DFT results

Task: estimate the DFT (r2SCAN) result for Va_C (q = 0) in UTaC2 (Pnma).
Answer: ΔM_tot per vacancy 0.48 μB

Q: What does DFT-PBEsol give for RhPdZnBi (Cmcm)?
A: The mass density is 11.98 g/cm3, the energy above the convex hull of competing phases is 68 meV atom⁻¹ and the total density of states (TDOS) at EF is 0.42 per eV per atom.

Q: What does hybrid DFT (HSE06) give for La2ONBr (I-4m2)?
A: The net magnetization is 0.0 μ_B/atom.

Task: estimate the r²SCAN+U result for LiMg7GeV15O32 (Cm).
Answer: V/N 11 Å3/atom

Q: What does DFT (r2SCAN) give for Sc3Hf2Sn3 (Cmcm)?
A: The modulus of rigidity is 58 GPa and the elastic modulus is 144 GPa.

Q: What does DFT (r2SCAN) give for TiTa4Si2Sb (I4/mcm)?
A: The formation energy is -0.5 eV per atom.

Task: estimate the DFT (r2SCAN) result for Ba2Zn(BO3)F3 (R3m).
Answer: formation energy -3.1 eV per atom

Task: estimate the an optimally tuned hybrid (PBE-based) result for HgAl2S4 (I-4).
Answer: SR exact-exchange weight from optimal tuning 32.1 % and mean-square spread of the Wannier orbital chosen for optimal tuning 1.93 Å²

Task: estimate the DFT-PBEsol result for a (110) slab of TaNb4S4 (I4/m).
Answer: vacuum work function 3.5 eV

Q: What does DFT (r2SCAN) give for Zn5OS4 (I-4)?
A: The calculated VBM–CBM gap is 1.7 eV.

Q: What does DFT (r2SCAN) give for H_i in Ca6Nb21C26 (Fm-3m)?
A: The binding energy of an extra hydrogen atom to the host lattice is 1.67 eV, the relaxation volume of one H interstitial is 0.4 Å^3 and the H-induced change in net cell magnetic moment (one atom added) is -0.95 μB.

Task: estimate the DFT (r2SCAN) result for MoSn2 (P6222).
Answer: formation energy 0.1 eV per atom

Task: estimate the DFT (r2SCAN) result for a (210) slab of B31 manganese phosphide.
Answer: vacuum work function 4.8 eV

Q: What does hybrid DFT (HSE06) give for LiYO2 (Pnma)?
A: The calculated minimum direct band gap is 6.38 eV and the calculated Eg^SOC is 6.35 eV.

Q: What does DFT (r2SCAN) give for a (0001) slab of Ta2NSe (R-3m)?
A: The vacuum work function is 4.9 eV.

Task: estimate the DFT (r2SCAN) result for Ba5Cr2O7 (Immm).
Answer: formation energy -2.6 eV per atom

Task: estimate the DFT (r2SCAN) result for Eu4ZrN4 (C2/m).
Answer: bulk modulus 80 GPa

Q: What does DFT (r2SCAN) give for calcium ferrite-type magnesium aluminum oxide (Pnma)?
A: The V/N is 9 Å3/atom.
In experiments on MgAl2O4 (Fd-3m), the volume is 9.42 Å³/atom (diffraction).

Task: estimate the DFT (r2SCAN) result for Ni12Zn4C3 (Im-3m).
Answer: modulus of rigidity 77 GPa and elastic modulus 206 GPa

Task: estimate the r²SCAN+rVV10 result for CsHfZrTi4GaSi9Te2 (Pmm2).
Answer: Wulff shape elongation 1.01, flatness of the equilibrium crystal habit 4.63, surface area fraction of the dominant form on the equilibrium crystal shape 71 %, weighted surface energy of the Wulff shape 0.65 J/m2, E_form (5 nm NP) -0.542 eV per atom and Wulff shape sphericity Ψ 0.62

Q: What does DFT (r2SCAN) give for a (11-1) slab of edgarbaileyite (Hg6Si2O7)?
A: The surface energy is 0.4 J/m2.

Task: estimate the DFT (r2SCAN) result for a (310) slab of Pt3InN (Pm-3m) (remark: perhaps lowered by a distortion).
Answer: surface energy 0.3 J/m2

Task: estimate the vdW-DF3-opt2 result for Mg2SbBr4 (R-3m).
Answer: V/N 28 Å3/atom

Q: What does r²SCAN+rVV10 give for the (131) surface of Li3YIn2S6 (C2/m) (against: water) (remark: about 1.0 eV less on a face of like energy)?
A: The IE (semilocal DFT) is 5.70 eV and the electron affinity at the semilocal level is 3.37 eV.

Task: estimate the DFT (r2SCAN) result for a (010) slab of Re2GaAlSi2 (Pmma) (remark: may be polar).
Answer: surface energy 2.3 J/m2

Q: What does r²SCAN+rVV10 give for InAsTe3 (P21/m)?
A: The barrier height for layer gliding is 2.24 meV/Å^2 and the sliding energy barrier (higher value if there are two interlayer gaps) is 2.24 meV/Å^2.

Q: What does hybrid DFT (HSE06) give for NiAs-type magnesium telluride?
A: The formation energy is -1.0 eV per atom.
Measurements on MgTe (wurtzite (B4), P63mc) find a formation enthalpy of -208 kJ/mol (298 K).

Q: What does DFT (r2SCAN) give for a (10-1) slab of Ca9Lu2O12 (C2/m)?
A: The surface energy is 0.9 J/m2.

Q: What does DFT (r2SCAN) give for RuN2 (Pnnm)?
A: The mass density is 7.96 g/cm3, the energy above the convex hull of competing phases is 270 meV atom⁻¹, the cohesive energy is 5.03 eV per atom and the total density of states (TDOS) at EF is 0.34 per eV per atom.

Q: What does DFT (r2SCAN) give for a (010) slab of LiCuSi2B12 (C2/m) (remark: may be polar)?
A: The surface energy is 2.3 J/m2.

Task: estimate the DFT (r2SCAN) result for Ca3Ga3TaSi2O14 (P321).
Answer: formation energy -2.9 eV per atom

Task: estimate the DFT (r2SCAN) result for CaGe(BO3)2 (R-3c).
Answer: mass density 3.80 g/cm3, energy above the convex hull of competing phases 11 meV atom⁻¹ and cohesive energy 6.13 eV per atom